DFT results

Co4In5Ni [P4/mmm] by MACE-MPA-0 (machine-learned potential) -> lowest zone-center optical phonon frequency (negative if imaginary) 57.79 cm⁻¹
CrSi2-type Ge2Nb, substitutional W impurity at the Nb site, 1 in 9 by r²SCAN+SOC -> energy of substitution 1.61 eV
CdHg3Se2Te2 [R3m] by r2SCAN meta-GGA -> a-axis length 4.507 Å, unit-cell edge length c 44.09 Å, density 7.241 g/cm³, mean nearest-neighbour (NN) spacing 2.736 Å, shortest interatomic distance 2.672 Å
NbVCo2Ge2 [Pm], Fe substituting for Co (site 1 of 8), 1 in 16 by r2SCAN meta-GGA -> net spin magnetisation per cell 1 μ_B, highest spin magnetic moment among all atomic sites 1.203 μ_B
BaMnRuP2 [I-4m2], (100) surface, 3.9 Å film by WC (remark: doubtful: it includes the strain energy of another functional's geometry) -> surface energy γ 1.50 J m⁻²
Ir5MgMo4 [P4/mmm], neutral Ir vacancy defect (site 3 of 3), 40-atom cell by r²SCAN+SOC -> average DOS within approximately ±0.4 eV of the Fermi level 0.647 states/eV per atom
Ba2O5Sc2 [P4/mmm], substitutional Ti impurity at the Sc site, 1 in 8 by HSE06 hybrid DFT (remark: doubtful) -> net spin magnetisation per cell 0.500 μ_B, highest spin magnetic moment among all atomic sites 0.079 μ_B
(110) alpha-PbO2-type O2Sn surface, 11.0 Å film by DFT (PBEsol) -> E_vac − E_CBM 6.06 eV; vs observed: O2Sn (P42/mnm): electron affinity 4.8 eV
chalcopyrite CuGaTe2, substitutional Cd impurity at the Cu site, 1 in 10 by DFT (PBEsol) -> calculated widest DOS gap near the Fermi level EF 0.243 eV, calculated ε(lowest unoccupied) − ε(highest occupied) 0.000 eV; vs observed: undoped CuGaTe2 (chalcopyrite, I-42d): band gap 1.24 eV
(100) Mg2S2SeZn surface [Cmc21], 11.9 Å film by r²SCAN+D4 -> E_vac − E_CBM 2.75 eV
MgCd5Y3Ag3 [Imm2] by DFT (PBEsol) -> polycrystalline longitudinal sound velocity 3.735 km/s, S-wave velocity of the polycrystalline material 1.831 km/s, Debye temperature ΘD from the average sound velocity 222.2 K
Au2SnBi [Pmmn] by PET-OMAD-S (machine-learned potential) -> lowest zone-center optical phonon frequency (negative if imaginary) 28.43 cm⁻¹
Fr2TaOCl5 [I4mm], (100) surface, 14.2 Å film by r2SCAN meta-GGA -> surface energy γ 0.10 J m⁻²
HfK2O6Po [Fm-3m], substitutional Nb impurity at the Hf site, 1 in 4 by PET-MAD-S 1.6 (machine-learned potential) -> energy of substitution 0.91 eV
As2LuNa3 [C2/m] by DFT (PBEsol) -> K0 42 GPa
HfRhScZn [F-43m], neutral Zn vacancy defect, 32-atom cell by r2SCAN meta-GGA -> mean radial displacement of the defect's first coordination shell (positive outward) -0.081 Å, largest displacement of a host atom 0.102 Å
MgPtSc, (001) film, about 8 Å thick (on the ordered crystal's own axes) by DFT (PBEsol) -> electron work function 3.46 eV
ScRu2CP [Cmcm] by DFT (PBEsol) -> mean atomic volume 13.5 Å3/atom
(100) Bi2CuO4 surface [I4/mmm], 5.9 Å film by HISS (remark: doubtful) -> electron work function 4.85 eV; vs observed: Bi2CuO4 (P4/ncc): work function 5.79 eV (film, UPS secondary-electron cutoff)
Bi6CaLa [P4/mmm], neutral Bi vacancy defect (next to 8 Bi and 4 La), 32-atom cell by r2SCAN meta-GGA -> average DOS within approximately ±0.4 eV of the Fermi level 0.560 states/eV per atom
BiCuRb5Sb [R3m] by HSE06 hybrid DFT -> mean atomic volume 41.6 Å3/atom
Hf4SbAs2P [P-6m2], Sn substituting for Sb, 1 in 4 by r2SCAN meta-GGA -> energy of substitution 0.74 eV
BrClO2Sc2 [Pmm2], sheet, 3 layers by r²SCAN+D3(BJ) (remark: doubtful) -> E_vac − E_CBM 4.21 eV
Nb2Ru3Al [P4/mmm], (110) surface, 8.8 Å film by r2SCAN meta-GGA -> mean nearest-neighbour (NN) spacing 2.593 Å, slab thickness d between the centres of the outermost atoms 6.840 Å, shortest interatomic distance 2.493 Å
AgAu3In3Pd2 [P-62m], neutral In on the Au site, 27-atom cell by HSE06 hybrid DFT -> average DOS within approximately ±0.4 eV of the Fermi level 0.259 states/eV per atom
ZrNbNi2Ge4 [P4mm] by r2SCAN meta-GGA -> magnetic moment per atom 0.17 μ_B/atom
C5Si7 [Pm], neutral Si vacancy defect (site 7 of 7), 24-atom cell, C-rich by PET-OMAD-S (machine-learned potential) -> ΔEf 1.58 eV
(100) InNp2Pd2 surface [P4/mbm], 3.8 Å film by r2SCAN meta-GGA (remark: not the ground state) -> magnetic moment per atom 1.77 μ_B/atom
WO2F2, sheet by DFT (PBEsol) -> calculated widest DOS gap near the Fermi level EF 0.487 eV, calculated ε(lowest unoccupied) − ε(highest occupied) 0.000 eV
(100) Sb2SrZn surface [I4/mmm], 8.7 Å film by HISS -> calculated bandgap energy 0.33 eV
(110) AsAuSr surface [I41md], 7.7 Å film by HSE03 -> E_vac − E_CBM 3.37 eV
IrMnPt2 [P4/mmm], neutral Mn on the Ir site, 32-atom cell, from the pure elements by SevenNet-0 (machine-learned potential) -> ΔEf -0.18 eV